First-principles data

C12H18N4O in P-1, #2 by r2SCAN+rVV10 shifted to the HSE06 gap → refractive index at 589 nm for light polarized at 50° to a 1.64, RI at 589 nm (24° from the c axis) 1.67, real part of the refractive index at 589 nm with the electric field 10° off the b axis 1.80
Rh2AgSn in Fm-3m, #225 by r2SCAN meta-GGA (remark: metallic, and in good metals electrons carry most of the heat) → κel at 300 K from the Wiedemann–Franz relation 140 W/(m·K), Pugh's ratio B/G 3.00, longitudinal sound velocity 4.83 km/s, transverse acoustic velocity 2.32 km/s, Debye sound velocity vD 2.61 km/s, ΘD 309 K, theoretical minimum κL 0.83 W/(m·K)
C4H24B2MgN4 in P2_12_12, #18 by r2SCAN+rVV10 → N 2p electron count per atom (filled states) 4.1, nitrogen 2p band centre (filled states only, valence band top at zero) -3.89 eV, H 1s electron count per atom (filled states) 0.7, hydrogen 1s band centre (filled states only, valence band top at zero) -3.48 eV, B 2p electron count per atom (filled states) 2.9, boron 2p band centre (filled states only, valence band top at zero) -0.80 eV
Na2CoV2O4F6·2H2O in P2_1/c, #14 by HSE06 hybrid DFT → largest absolute integrated magnetization in any Co atomic sphere 2.62 Bohr magnetons
NiTi(PO4)2 in P21/m by r2SCAN+U → formation energy -2.50 eV per atom
SrMgAg2Ge in Imm2 by r2SCAN meta-GGA → wavelength of the reflectance dip 600 nm, reflectivity at the dip 49 %
W5Mo4 in C2/m, #12 by r2SCAN meta-GGA → g(EF) 0.45 per eV per atom
LiCaPO4 in P31c by r2SCAN meta-GGA → hole effective mass in the ab plane 2.9 m0
CeBr2Cl2 in P2/c by r2SCAN+rVV10 → atomic volume 33.0 Å3/atom
ScZrCo in Cmc2_1, #36 by r2SCAN meta-GGA → nearest-neighbour bond length d(Zr–Co) 2.61 Å, nearest-neighbour bond length d(Sc–Co) 2.66 Å
Ba3B2S6 in C2/m, #12 by r2SCAN+rVV10 → formation energy relative to the convex hull 64 meV atom⁻¹, cohesive energy 5.05 eV per atom, crystallographic density Dx 3.61 g cm⁻³
CuAlSeS in Cc, #9 by r2SCAN meta-GGA → Cu 3d electron count per atom (filled states) 9.8, copper 3d band centre (filled states only, valence band top at zero) -1.60 eV, Al 3p electron count per atom (filled states) 1.6, Se 4p electron count per atom (filled states) 4.8, selenium 4p band centre (filled states only, valence band top at zero) -3.70 eV, S 3p electron count per atom (filled states) 4.8
Y2MnSe4 in Fd-3m, #227 by r2SCAN+rVV10 → formation energy -1.81 eV per atom
indium(III) phosphate in I-4, #82 by r2SCAN meta-GGA → atomic volume 17.3 Å3/atom; vs observed: InPO4 (Cmcm): volume = 11.75 Å³/atom (diffraction)
CsMg2Zn2P3 in Pmmm, #47 by r2SCAN meta-GGA → Cs 5p electron count per atom (filled states) 6.0, cesium 5p band centre (filled states only, valence band top at zero) -8.67 eV, Zn 3d electron count per atom (filled states) 10, zinc 3d band centre (filled states only, valence band top at zero) -6.85 eV, P 3p electron count per atom (filled states) 4.8, phosphorus 3p band centre (filled states only, valence band top at zero) -2.03 eV
RaMn2Sb2 in I4/mmm, #139 by r2SCAN+rVV10 → computed minimum direct band gap 0.82 eV, computed Eg (with SOC) 0.51 eV
Mn3FeCr8O16 in Cm, #8 by r2SCAN+U → mean Mn Bader volume 11.8 Å^3, mean Fe Bader volume 11.6 Å^3, mean Cr Bader volume 7.7 Å^3, mean O Bader volume 12.0 Å^3
La5PdBi2 in Pnma, #62 by r2SCAN+rVV10 → orbital-resolved DOS at EF for La 5d (eV⁻¹ per La atom) 0.98, orbital-resolved DOS at EF for La 4f (eV⁻¹ per La atom) 0.098, orbital-resolved DOS at EF for Pd 4d (eV⁻¹ per Pd atom) 0.16, orbital-resolved DOS at EF for Bi 6s (eV⁻¹ per Bi atom) 0.011, orbital-resolved DOS at EF for Bi 6p (eV⁻¹ per Bi atom) 0.12
K2AgYCl6 in P2_1/c, #14 by r2SCAN+rVV10 → atomic volume 27.0 Å3/atom
Ba2Mg3Al in R-3m, #166 by r2SCAN meta-GGA → atomic volume 31.6 Å3/atom; vs observed: Ba2Mg3Al (P63/mmc): volume = 29.41 Å³/atom (293 K, diffraction)
Mg5Al2 in Ibam, #72 by r2SCAN meta-GGA → formation energy 0.02 eV per atom
KCaYCl6 in P-31c, #163 by r2SCAN+rVV10 shifted to the HSE06 gap → refractive index n (λ → ∞) 1.64, high-frequency relative permittivity 2.68, index of refraction at 589 nm 1.66, long-wavelength Δn 0.016, refractive-index anisotropy at 589 nm 0.017, Abbe number 44
BaIn2Sb2 in P6_3/mmc, #194 by r2SCAN+rVV10 → elastic constant C11 71.4 GPa, elastic constant C12 25.7 GPa, elastic constant C13 25.4 GPa, elastic constant C33 66.2 GPa, elastic constant C44 24.3 GPa
C12H12ClN3O5 in P-1, #2 by r2SCAN+rVV10 → density of states effective mass for electrons 4.7 m0, NC (300 K) 2.6e+20 per cm³, energy separation to the next conduction band 0.00 eV, effective mass of a hole (m*h) 6.5 m0, density of states effective mass of holes 7.8 m0, valence-band effective DOS at 300 K 5.4e+20 per cm³